DFT results

Pb₃CdSe₄ (space group P4/mmm) (P4mm site ordering) was studied in r2SCAN meta-GGA, where its volume equals 28.0 Å³/atom.
Within DFT (PBEsol), AgCu4NiBi2 (space group Pm) is found to have a volume of 16.1 Å³/atom.
Within DFT (PBEsol), CsAl₅S₈ (space group C2/m) is found to have a volume of 19.0 Å³/atom.
Within PBEsol+D3, ordered Ba₀.₅Sr₀.₅TlI₃ (space group R3) (uniaxial strain ∥ [0001]: +3%) (remark: doubtful: it relaxed to a cell whose proportions differ from the given one's by over 8%) is found to have a volume of 45.4 Å³/atom.
Within DFT (PBEsol), Sr₄Ru₂CoNiSi₄ (space group Aem2) is found to have a volume of 22.9 Å³/atom.
Within HSE06+D3, CaMgP₂Te₃Se₃ (space group P1) is found to have a volume of 29.2 Å³/atom.
LuRu₂GeSi (space group I4mm) was studied in DFT (PBEsol), where its volume equals 16.4 Å³/atom.
C10H2Cl2O2S2 (space group P21/c) (at 2 GPa) was studied in PET-OMat-S+D3(BJ) (machine-learned potential), where its volume equals 12.3 Å³/atom. Experimentally, C10H2Cl2O2S2 (P21/c) at ambient pressure has a volume of 14.55 Å³/atom (100 K, diffraction).
Within DFT (PBEsol), SnGe₅Se₅Te (space group P2/m) (under 2 GPa) is found to have a volume of 22.3 Å³/atom.
Within DFT (PBEsol), Fe₂TlTe₃ (space group Cmcm) (parallel spins) is found to have a volume of 25.2 Å³/atom.
Sr₂WO₄ (space group I4/mmm) (ε_biax = +1% in the (100) plane) was studied in r2SCAN meta-GGA, where its volume equals 14.3 Å³/atom.
Fe₃Ir₄Si (space group I4/mmm) was studied in HISS, where its volume equals 13.2 Å³/atom.